zincblende aluminum antimonide
functional: DFT (PBE)
calculated E_g (direct): 1.258 eV
experimental value: smallest direct gap = 2.3 eV

ZrNbCu2 intermetallic (Amm2, orthorhombic)
functional: PET-OMat-S (machine-learned potential)
bulk modulus B: 126 GPa

Ga7PAs6 (R3, rhombohedral)
functional: PBEsol+D3(BJ)
remark: doubtful: it includes the strain energy of another functional's geometry
E_form: -0.3 eV atom⁻¹

VHfZrNbO8 (I-4, tetragonal), at 4.5 GPa
functional: r2SCAN meta-GGA
unit-cell parameter a: 4.967 angstrom
lattice parameter c: 10.27 angstrom
D_calc: 7.101 g/cc
nearest-neighbor distance averaged over all atoms: 1.949 angstrom
shortest O nearest-neighbour distance: 1.888 angstrom
longest center-to-vertex distance in the O coordination polyhedron: 2.253 angstrom